ScFrO2 (space group P63/mmc) | r²SCAN+D3(BJ)-ATM | mean electron mass 0.40 electron masses
Al6N5As (space group P31m) | BLYP | calculated smallest direct gap 3.067 eV
SnBi2PbO6 (space group R3) | DFT (PBEsol) | volume 16 Å³ per atom
Al4Cu2Rh (space group I4/mmm) | DFT (r2SCAN) | calculated band gap 0.0 eV
CMo2 (space group P-3m1) | DFT (r2SCAN) | density of states within about 0.2 eV of the Fermi level 0.466 states/eV per atom | mean Fermi velocity 6.506 10⁵ m/s
InPt2Sc3 (space group P4/mmm) | DFT (PBEsol) | bulk modulus 90 GPa
SnCu2Ca (space group P4/mmm) | DFT (PBEsol) | resistivity times mean free path, ρλ (mean over directions) 9.042 10⁻¹⁶ Ω m² | resistivity times mean free path, ρλ (in the basal plane) 12.69 10⁻¹⁶ Ω m² | resistivity times mean free path, ρλ (along c) 5.743 10⁻¹⁶ Ω m² | Poisson's ratio (Hill average) 0.297 | longitudinal speed of sound in a polycrystal 4.190 km/s | transverse speed of sound in a polycrystal 2.251 km/s
Al2ZnAgY (space group I4mm) | MACE-MPA-0 (machine-learned potential) | energy of formation -0.4 eV per atom
AlCuPt2 (space group P4/mmm) | r²SCAN-L | calculated band gap 0.0 eV
Al5N2Sb3 (space group Imm2) | DFT (r2SCAN) | density 4.463 g/cm³
Mg2SrH6 (space group P-31m), (11-20) in-plane biaxial strain of -1.5% | HISS | lowest optical phonon at the zone centre (negative if imaginary) 107.6 cm⁻¹
SnPd2La (space group R-3m) | DFT (PBEsol) | volume 22 Å³ per atom
GeHfO3 (space group R3m) | PET-MAD-S 1.6+D3(BJ) (machine-learned potential) | shear modulus (Hill average) 49.14 GPa | Young's modulus (Hill average) 131.7 GPa | elastic constant C11 264.2 GPa | elastic constant C12 154.3 GPa | elastic constant C13 85.99 GPa | elastic constant C33 145.7 GPa
RhMg2 (space group I4/mcm) | SevenNet-l3i5 (machine-learned potential) | lowest optical phonon at the zone centre (negative if imaginary) -75.83 cm⁻¹
CoRu2Mo (space group P4/mmm) | DFT (r2SCAN) | volume 13 Å³ per atom
kesterite Cu2ZnSnSe4 (space group I-4), +1% biaxial strain in the (001) plane | DFT (r2SCAN) | strain normal to the (001) plane -1.244 %
BiTlSTe (space group R3m) | hybrid DFT (HSE06) | energy of formation -0.4 eV per atom
BaCu3 (space group R-3m) | DFT (PBEsol) | density of states within about 0.2 eV of the Fermi level 0.475 states/eV per atom | Drude plasma energy (mean over directions) 4.119 eV | Drude plasma energy (in the basal plane) 4.704 eV | Drude plasma energy (along c) 2.579 eV | resistivity times mean free path, ρλ (mean over directions) 17.20 10⁻¹⁶ Ω m² | resistivity times mean free path, ρλ (in the basal plane) 14.25 10⁻¹⁶ Ω m²
Al5P4As (space group I-4m2) | GFN1-xTB (tight binding) | bulk modulus 69 GPa
CuLaO2 (space group P63/mmc) | PBEsol+U (remark: without LO-TO splitting) | top optical phonon 698 cm⁻¹ [measured: CuLaO2 (3-layer polytype, R-3m): highest zone-centre phonon 652 cm⁻¹ (powder, Raman)]
ordered W0.5Mo0.5S2 (space group R3m) | GW (G0W0@HSE06) | calculated smallest direct gap 2.385 eV [measured: W0.5Mo0.5S2 (alloy, P63/mmc): smallest direct gap 1.86 eV (300 K, A exciton transition energy, exciton binding not added)]
InCd2N (space group R-3m) | r²SCAN+SOC | density of states within about 0.2 eV of the Fermi level 0.351 states/eV per atom | mean Fermi velocity 5.332 10⁵ m/s
PdCu7 (space group Fm-3m) | MACE-MPA-0 (machine-learned potential) | longitudinal speed of sound in a polycrystal 4.745 km/s | transverse speed of sound in a polycrystal 2.378 km/s | elastic Debye temperature 341.8 K
Hg2Mg2S3Se (space group R3m), (11-20) in-plane biaxial strain of -1% | hybrid DFT (HSE06) | lowest optical phonon at the zone centre (negative if imaginary) 22.20 cm⁻¹
SrSiAs2 (space group I-42d) | HISS | elastic constant C33 48.18 GPa | elastic constant C44 24.57 GPa | Poisson's ratio (Hill average) 0.340 | longitudinal speed of sound in a polycrystal 4.223 km/s | transverse speed of sound in a polycrystal 2.082 km/s | elastic Debye temperature 237.0 K
AlRu3Ti2 (space group P4/mmm), (001) in-plane biaxial strain of +1.2% | AM05 | energy relative to the unstrained cell 5.211 meV/atom | mean in-plane stress, positive in tension 5.339 GPa
PbAgBaNaSe4 (space group I-4) | TM | calculated smallest direct gap 0.692 eV
3R-TaS2, -3% strain along [0001], no Poisson relaxation | HSE06+D3(BJ) | lowest optical phonon at the zone centre (negative if imaginary) 253.4 cm⁻¹
VNbC (space group Cmmm) | DFT (PBEsol) | calculated band gap 0.0 eV
Zn5CdSe6 (space group P-4m2) | DFT (r2SCAN) | density 5.338 g/cm³ | mean distance to the nearest neighbour 2.473 Å | lattice constant a 4.049 Å | lattice constant c 17.32 Å | mean distance from the Se site to its 4 nearest neighbours 2.488 Å
VClBr3 (space group Pmn21), at 4 GPa | r²SCAN+D3(BJ) | largest spin moment on one atom 0.978 μB
HfSrO3 (space group Cmcm), ε_biax = +2% in the (001) plane, all other strains zero | TASK | calculated band gap 5.3 eV [measured: unstrained HfSrO3 (cubic perovskite, Pm-3m): band gap 6.1 eV]